Computed values

Task: estimate the SOGGA result for AuCuLu$_{10}$ (I4/mmm) (uniaxial strain ε = -1.2% along [001]).
Answer: average volume per atom 25.0 Å³ per atom

Q: What does DFT-PBEsol give for η-Sn$_{4}$Au (Ccce)?
A: The average volume per atom is 24.9 Å³ per atom.
Measurements on Sn4Au (Aea2) find a volume of 24.84 Å³/atom (diffraction).

Q: What does DFT (r2SCAN) give for InPd$_{2}$F$_{8}$ (C2/m) (uniaxial strain ε = -1% along [010])?
A: The average volume per atom is 13.6 Å³ per atom.

Q: What does DFT-PBEsol give for Nb3V2Cr (Cmmm)?
A: The average volume per atom is 15.0 Å³ per atom.

Task: estimate the DFT (LDA) result for YN (P6$_{3}$/mmc).
Answer: average volume per atom 16.3 Å³ per atom
When YN (Fm-3m) is measured, the volume is 14.65 Å³/atom (diffraction).

Q: What does DFT (r2SCAN) give for Pt$_{5}$Hf (P2/m)?
A: The average volume per atom is 15.9 Å³ per atom.

Task: estimate the hybrid DFT (HSE06) result for chalcopyrite InAuTe$_{2}$.
Answer: average volume per atom 33.2 Å³ per atom

Q: What does DFT-PBEsol give for HfBi$_{2}$MgO$_{6}$ (R3)?
A: The average volume per atom is 13.4 Å³ per atom.

Q: What does MACE-MPA-0 (machine-learned potential) give for MoW$_{4}$N$_{5}$ (P$\bar{6}$m2)?
A: The average volume per atom is 9.9 Å³ per atom.

Q: What does TM give for VPd2Au (P4/mmm) (+0.75% uniaxial strain along [100])?
A: The average volume per atom is 14.9 Å³ per atom.

Task: estimate the SCAN+rVV10 result for barium platinate (No. 186).
Answer: average volume per atom 15.3 Å³ per atom

Q: What does DFT (LDA) give for ZrSe$_{2}$ (C2/m)?
A: The average volume per atom is 23.8 Å³ per atom.